compound & symmetry & system & functional & remark & result & measured \\
\hline
C49 TiSi2 & - & -1% uniaxial strain along [010] & PBE & - & cell volume per atom 14.3 Å³/atom & unstrained TiSi2 (Fddd): volume 14.14 Å³/atom (diffraction) \\
ordered Mg0.25Zn0.75O & Cm, monoclinic & - & HSE06@PBE & - & theoretical Eg (direct) 3.003 eV & Mg0.25Zn0.75O (alloy, P63mc): band gap 3.83 eV (film, optical absorption) \\
La2ScYO6 & P4/mmm & - & MACE-MPA-0 (machine-learned potential) & - & cell volume per atom 14.9 Å³/atom & - \\
LuScSi2O7 & C2, monoclinic & - & HSE06 & - & theoretical Eg (direct) 6.605 eV & - \\
Sr2HgGa2O6 & R-3m, rhombohedral & - & PBEsol & - & theoretical VBM–CBM gap 0.60 eV & - \\
L10 FeNi & P4/mmm & +1% biaxial strain in the (001) plane & PBEsol & - & cell length a 2.498 Å; lattice constant c 3.489 Å; mass density 8.736 g/cm3; mean nearest-neighbor separation 2.482 Å; shortest bond length from Fe to its first coordination sphere 2.482 Å; maximum first-shell bond length around iron 2.498 Å & unstrained FeNi (tetrataenite, P4/mmm): density 8.28 g/cm³; unstrained FeNi (tetrataenite, tetraauricupride type, P4/mmm): a = 2.533, c = 3.582 Å (primitive tetragonal cell, Z=1) \\
CdZnSSe & P3m1, trigonal & - & PBEsol & - & elastic-constant Debye temperature TD 237.0 K & - \\
VFeC & P3m1, trigonal & at 4 GPa & PBE & - & DOS near EF (about ±0.2 eV) 0.937 states/eV per atom; avg. Fermi velocity vF 2.315 10⁵ m/s; spin polarisation of the electronic states near the Fermi level 14.01 %; highest spin moment of any atom 0.976 μ_B & - \\
Mg2Cd2SeTe3 & Amm2, orthorhombic & +2% uniaxial strain along [001] & PBE & - & maximum first-shell bond length around cadmium 2.861 Å; avg. transverse strain εT -0.766 % & - \\
Ta2NS & Amm2, orthorhombic & - & PET-OMat-S (machine-learned potential) & - & frequency of the lowest Γ-point optical mode (negative values denote imaginary frequencies) -35.53 cm-1 & - \\
rocksalt LaSb & - & +2% biaxial strain in the (001) plane, other dimensions held & PBEsol & doubtful & DOS near EF (about ±0.2 eV) 0.143 states/eV per atom & - \\
NbW2ReS8 & Pmm2, orthorhombic & - & GFN1-xTB (tight binding) & doubtful: it relaxed to a cell whose proportions differ from the given one's by over 8% & frequency of the lowest Γ-point optical mode (negative values denote imaginary frequencies) 21.60 cm-1 & - \\
Sn5Si7 & Cm, monoclinic & -1% biaxial strain in the (001) plane & r²SCAN & - & DOS near EF (about ±0.4 eV) 0.066 states/eV per atom; strain energy Es 2.386 meV/atom; average in-plane stress (σxx + σyy)/2 (tensile > 0) -1.469 GPa & - \\
trigonal Se & P3_221, trigonal & - & SevenNet-0+D3(BJ) (machine-learned potential) & - & cell volume per atom 26.3 Å³/atom & volume 27.26 Å³/atom (diffraction) \\
ordered In0.25Ga0.75P & R3m, rhombohedral & -1.5% biaxial strain in the (0001) plane & PBEsol & - & perpendicular strain ε⊥ along the (0001) normal 0.752 % & - \\
CaMgMn2Bi4 & Pmm2 & - & LDA (VWN) & - & net magnetic moment μ 0.00 μB per atom & - \\